Computed values

Task: estimate the DFT (r2SCAN) result for the orthorhombic TiNbOs(130) surface in Cmcm.
Answer: work function 3.84 eV

Task: estimate the DFT (r2SCAN) result for hexagonal Sc<sub>10</sub>Sn<sub>3</sub>Te<sub>3</sub> in P-62m.
Answer: shear modulus 44 GPa and Young's modulus 111 GPa

Q: What does DFT (r2SCAN) give for the (100) surface of LiDy2Ir2 in Immm?
A: The work function is 3.25 eV.

Q: What does HSE06+D3 give for As2Se3 in Pnma?
A: The volume is 22.9 Å³/atom.
When As2Se3 (P21/c) is measured, the volume is 25.62 Å³/atom (diffraction).

Task: estimate the r²SCANh result for triclinic YIn<sub>24</sub>Al<sub>7</sub>N<sub>32</sub> in P1.
Answer: volume 14.3 Å³/atom

Q: What does HSE06 with spin-orbit coupling give for rhombohedral YAgTe<sub>2</sub> in R-3m?
A: The excess of the least direct gap over the band gap by HSE06 with spin-orbit coupling is 0.92 eV and the narrowing of HSE06's band gap by spin-orbit coupling is 0.28 eV.

Q: What does the study of adsorption in HSE06+D4 (starting from r²SCAN's structures) give for the hexagonal Zr<sub>2</sub>PtAl<sub>3</sub>(10-10) surface in P6<sub>3</sub>/mmc?
A: The adsorption energy of H by HSE06+D4 is -1.08 eV, the adsorption energy of S by HSE06+D4 is -3.42 eV and the adsorption energy of H less that of S by HSE06+D4 is 2.33 eV.

Task: estimate the hybrid DFT (HSE06) result for trigonal CsTmW<sub>2</sub>O<sub>8</sub> in P-3m1 (remark: 4f levels left out).
Answer: calculated band gap 6.31 eV

Task: estimate the r²SCAN+rVV10 result for PN9S in P21/c.
Answer: bulk modulus 10 GPa

Q: What does DFT (r2SCAN) give for Ag2C3Se3 in P-1?
A: The density is 5.25 g/cm³, the energy above competing phases is 267 meV/atom, the cohesive energy is 4.31 eV/atom and the states at Fermi level is 0.04 per eV per atom.

Q: What does r²SCAN+rVV10 give for tetragonal Rb<sub>2</sub>CaCl<sub>4</sub> in I4/mmm?
A: The bulk modulus is 22 GPa.

Task: estimate the r²SCAN+rVV10 result for orthorhombic Cs<sub>3</sub>In<sub>2</sub>Bi<sub>2</sub> in Immm (remark: the magnetic order is undecided).
Answer: net magnetic moment 0.05 μB/atom

Q: What does DFT (r2SCAN) give for orthorhombic LaO(O<sub>2</sub>) in Cmcm?
A: The density is 5.76 g/cm³, the energy above competing phases is 59 meV/atom and the cohesive energy is 5.42 eV/atom.

Q: What does G0W0 with the Wannier-Mott model (from r²SCAN) give for Ca3BN3 in P4/mmm?
A: The energy of the lowest direct exciton by G0W0 and the Bethe-Salpeter equation is 1.59 eV.

Q: What does HSEsol give for KCu2S3 in Cmcm?
A: The net magnetic moment is 0.00 μB/atom.

Q: What does the study of doping limits (r²SCAN+rVV10, against HSE06's band edges) give for tetragonal Cd<sub>4</sub>BeSe<sub>5</sub> in I-4?
A: The n-type doping limit below the conduction-band bottom is -0.49 eV and the p-type doping limit above the valence-band top is -0.29 eV.

Task: estimate the an optimally tuned hybrid (PBE-based, with a spin-orbit correction) result for orthorhombic Ba<sub>2</sub>YGaTe<sub>5</sub> in Cmc2<sub>1</sub>.
Answer: calculated excess of the least direct gap over the band gap, by the optimally tuned hybrid 0.00 eV

Task: estimate the DFT (r2SCAN) result for MnCo2Sn3 in Cmmm.
Answer: formation energy -0.01 eV/atom

Q: What does r²SCAN+rVV10 give for CuAu-ordered GaAlAs2 in P-4m2?
A: The density is 4.52 g/cm³, the energy above competing phases is 4 meV/atom and the cohesive energy is 3.74 eV/atom.

Q: What does hybrid DFT (HSE06) give for CsGdZnTe3 in Cmcm?
A: The calculated least direct gap is 2.19 eV.
As measured, it has a band gap of 2.12 eV (orthorhombic, approximate).

Q: What does DFT (r2SCAN) give for Y2Ru2Ga in Immm?
A: The net magnetic moment is 0.00 μB/atom.

Q: What does DFT (r2SCAN) give for monoclinic Rb<sub>2</sub>Cd<sub>2</sub>O<sub>3</sub> in P2<sub>1</sub>/c?
A: The shear modulus is 18 GPa and the Young's modulus is 48 GPa.

Task: estimate the rev-vdW-DF2 result for cubic SbS<sub>7</sub>F<sub>48</sub> in Im-3m.
Answer: volume 15.3 Å³/atom

Q: What does r²SCAN+rVV10 give for the tetragonal La<sub>4</sub>Ge<sub>2</sub>Bi(110) surface in I-42d?
A: The surface energy is 1.04 J/m2.